First-principles data

Formula & Space group & Case & Method & Result & observed \\
\hline
LaPdSn₂ & Cmcm & (100) surface plane, 9.0 Å film & GGA-PBEsol & theoretical band gap 0.00 eV & - \\
SrPdSb & I4₁md & neutral Sb vacancy (V_Sb), 30-atom cell & r2SCAN+SOC & density of states within about 0.4 eV of the Fermi level 0.439 states/eV per atom & - \\
monoclinic Cu₂SiS₃ & - & Sn at the Si position (Sn_Si), 1 in 6 & HSE & theoretical widest gap near the Fermi level 1.813 eV; theoretical gap between filled and empty levels 1.813 eV & undoped Cu2SiS3 (Cc): band gap = 2.56 eV (powder) \\
Sr₂Ni₄MgZn₅ & Cmmm & - & GGA-PBEsol & formation energy -0.20 eV per atom & - \\